{"formula": "C15b CaMgNi4", "xc": "r²SCAN", "theoretical band gap [eV]": 0.0}
{"formula": "ZrTi4O10", "sg": "P-3m1", "lab value": "Ti0.8Zr0.2O2 (I41/amd): band gap 3.29 eV (nanostructure, UV/vis spectroscopy)", "xc": "rVV10", "theoretical band gap [eV]": 2.3}